Simulation summary

compound, symmetry, system, theory, remark, result, experimental value
zincblende scandium(III) nitride, -, "(110) face, 8.6 Å thick film", DFT (PBEsol), -, surface energy 1.67 J/m2, -
Y₂Sc₃N₅, I4/mmm, "(110) face, 4.7 Å thick film", r²SCAN+D3(BJ)-ATM, -, ionization energy 3.15 eV, -
epsilon-indium(II) selenide, -, "atomically thin sheet, 1 monolayer", PBE+D3, -, ionization energy 5.99 eV, -
GaAl₆BAs₈, P3m1, -, PBE+D3, doubtful: the gap is so narrow that the bands may be inverted, effective mass of electrons 0.11 mₑ, -
wurtzite BP, P63mc, "(10-10) surface, 16.5 Å film", DFT (PBEsol), -, EA 4.54 eV, -
MgNb2O6, P-421m, "(100) surface, 7.1 Å film", DFT (PBEsol), -, EA 4.79 eV, -
BiLuO3, P3m1, -, DFT (PBE), -, a-axis length 3.703 Å; cell parameter along the c axis 6.010 Å; D_calc 10.05 g/cm³; mean distance to the closest neighbouring atom 2.296 Å; average distance from Lu to its 7 nearest neighbors 2.350 Å, -
Na2Zn2O3, P43212, "N substituting for O (4-fold site), 1 in 12", DFT (PBEsol), -, total spin moment ms of the cell 0.998 μ_B; max. atomic spin moment ms 0.494 μ_B, -
alpha-cristobalite germanium(IV) oxide, P4₁2₁2, "(001) face, 7.2 Å thick film", DFT (PBEsol), -, surface energy 1.54 J/m2, -
common salt, -, -, DFT (PBEsol), -, mean atomic volume 21.9 Å³/atom, "volume = 22.42 Å³/atom (295 K, diffraction)"
pyrite-type tin(IV) oxide, Pa3̄, "(001) face, 10.2 Å thick film", RPBE, doubtful: it includes the strain energy of another functional's geometry, surface energy 1.17 J/m2, -
SnGeSi₄O₁₂, C2, -, HSE06@PBE, -, calculated band gap 4.96 eV, -